First-principles data

Calculations on Ru3ZrC (space group Pm-3m) (at 6 GPa) with PET-OMat-S (machine-learned potential) (remark: without LO-TO splitting) yield a top zone-centre optical mode of 542 1/cm.
With MACE-MPA-0 (machine-learned potential), we obtain for TaSbSe5 (space group I4mm) a softest optical mode frequency at q = 0 (negative if unstable) of -40.42 1/cm.
With PBE+D3(BJ), we obtain for Ge5SiP6 (space group Cm) (+1.2% uniaxial strain along [100]) a longest Ge–neighbour distance in the first coordination sphere of 2.483 angstrom and an average lateral strain of -0.118 %.
As measured, HfO2 (phase not stated) has a band gap of 5.68 eV (approximate value). Calculations on cubic HfO2 with HSE06@PBE yield a computed band-gap energy of 5.7 eV.
Calculations on a sheet of Sb2Te3 with HSEsol yield an ionization energy of 5.4 eV.
Calculations on Bi3Sn2Ag3Au7 (space group P3m1) (at 4.5 GPa) with optB88-vdW yield an atomic volume of 23 Å3/atom.
Calculations on AgCuGa (space group I4mm) with MS2 (remark: doubtful: it includes the strain energy of another functional's geometry) yield an enthalpy of formation of 0.0 eV atom⁻¹.
With GGA-PBE, we obtain for SnHfTe2Se2 (space group C2) (+0.75% uniaxial strain along [100]) (remark: doubtful) a hole conductivity effective mass (directional harmonic mean) of 0.923 m_e.
Experimentally, Ga2Ca (P63/mmc) has a formation enthalpy of -116 kJ/mol (give or take 0.05, at 298 K, by liquid-gallium solution calorimetry). Calculations on Ga2Ca (space group P6/mmm) with PET-OMat-S (machine-learned potential) (remark: doubtful: it relaxed to a cell whose proportions differ from the given one's by over 8%) yield an enthalpy of formation of -0.5 eV atom⁻¹.
With GLLB-SC, we obtain for ordered W0.75Mo0.25O3 (space group P4mm) (at 4 GPa) a computed Eg (direct) of 1.860 eV.
With GGA-PBEsol, we obtain for ordered Hf0.5Zr0.5O2 (space group C2) a relative energy E_rel (reference: P-4m2 ordering) of -0.459 meV/atom.
With AM05, we obtain for beta-AlLi (space group Fd-3m) an atomic volume of 16 Å3/atom.